| Crystal | Space group | System | Functional | Remark | Result | measured |
|---|---|---|---|---|---|---|
| O5SbTa | No. 107 | at a pressure of 7.5 GPa | HSE06@PBE | - | computed band-gap energy 3.80 eV | - |
| Br2CsK | No. 164 | - | PET-OMat-S (machine-learned potential) | - | lowest optical phonon frequency at Γ (imaginary shown as negative) 47.48 cm^-1 | - |
| Pd4GeSi3 | R3 | - | SevenNet-l3i5 (machine-learned potential) | - | VRH shear modulus G 13.40 GPa; Young's modulus (Voigt–Reuss–Hill average) 39.18 GPa; C11 206.9 GPa; C12 167.1 GPa; C13 156.2 GPa; C33 181.2 GPa | - |
| AsIn2P | No. 156 | - | r2SCAN | - | computed band-gap energy 0.54 eV | - |
| Li2CdNb2O7 | I4/mmm | on the lattice of Li2SrNb2O7 | PBE | doubtful | mh* (harmonic average over directions) 2.267 mₑ | - |
| Ga3InSb4 | No. 160 | at a pressure of 2 GPa | PET-OMat-S (machine-learned potential) | - | atomic volume 30.3 Å³ per atom | - |
| Ga6NbTa | No. 123 | under biaxial strain of +1.5% in the (001) plane | r2SCAN | - | relative change in the (001) interplanar spacing -0.656 % | - |
| GeO7Sc2Si | No. 8 | - | SevenNet-l3i5 (machine-learned potential) | - | lowest optical phonon frequency at Γ (imaginary shown as negative) 89.43 cm^-1 | - |
| HgSiNP | P-6m2 | - | rev-vdW-DF2 | - | DOS within ~0.2 eV of EF 0.899 states/eV per atom | - |
| Cl16Ga4Hg11P4 | No. 12 | +2% [001] uniaxial strain | LDA | - | length of lattice vector a 12.47 angstrom; unit-cell parameter b 6.993 angstrom; unit-cell parameter c 22.18 angstrom; crystallographic density Dx 5.494 g cm⁻³; mean distance to the closest neighbouring atom 2.262 angstrom; distance from gallium to the closest atom in its first coordination shell 2.134 angstrom | Cl16Ga4Hg11P4 (C2/m): a = 12.762, b = 7.353, c = 22.04 Å (293 K, X-ray diffraction, on the paper's own axes) |
| Ag4CuIn2Pd | No. 25 | - | SevenNet-0 (machine-learned potential) | - | bulk modulus B0 96 GPa | - |
| ZrNiGe2Si2 | C2 | - | r2SCAN | - | formation energy from the elements -0.01 eV atom⁻¹ | - |
| nickel | - | -0.75% [110] uniaxial strain | EAM (force field) | - | energy difference ΔE with respect to the unstrained lattice 0.429 meV/atom; uniaxial stress (tension positive) -1.712 GPa | - |
| MgO10ZnZr4 | No. 38 | - | PBEsol | - | mh* (harmonic average over directions) 3.160 mₑ | - |
| BO6VZn2 | No. 146 | - | PBEsol | - | electron effective mass 1.57 mₑ | - |
| Al2In4P3Sb3 | No. 156 | +0.75% [0001] uniaxial strain | r2SCAN | - | atomic volume 28.6 Å³ per atom | - |
| GaInMn2Ni4 | No. 166 | [1-100] axis strained by -3.6%, remaining dimensions unchanged | PBEsol | - | DOS within ~0.2 eV of EF 0.629 states/eV per atom; near-EF spin polarization -25.17 %; highest spin magnetic moment among all atomic sites 3.276 μB; uniaxial stress (tension positive) -11.81 GPa | - |
| Sn3SeTe2 | P-3m1 | +2.4% biaxial strain in the (0001) plane | PBE | - | lowest optical phonon frequency at Γ (imaginary shown as negative) -52.80 cm^-1 | - |
| tantalum monoboride | No. 225 | - | WC | - | DOS within ~0.2 eV of EF 0.183 states/eV per atom; mean Fermi velocity ⟨vF⟩ 6.372 10⁵ m/s | - |
| HfN2Ti | No. 123 | - | PET-OMat-S (machine-learned potential) | - | atomic volume 10.8 Å³ per atom | - |
| Al2NiTi | No. 139 | +1.5% [001] uniaxial strain | MACE-MPA-0 (machine-learned potential) | - | energy difference ΔE with respect to the unstrained lattice 0.936 meV/atom; uniaxial stress (tension positive) 1.428 GPa | - |
| rutile MgF2 | P42/mnm | -3% uniaxial strain along [100] | WC | - | lowest optical phonon frequency at Γ (imaginary shown as negative) 67.22 cm^-1 | - |
| HgTe2Zn | No. 156 | - | PBE | - | lowest optical phonon frequency at Γ (imaginary shown as negative) 27.67 cm^-1 | - |
| HfNbO8Zr2 | No. 82 | [001] axis strained by -3%, remaining dimensions unchanged | MACE-MPA-0 (machine-learned potential) | - | energy difference ΔE with respect to the unstrained lattice 11.54 meV/atom; uniaxial stress (tension positive) -11.28 GPa | - |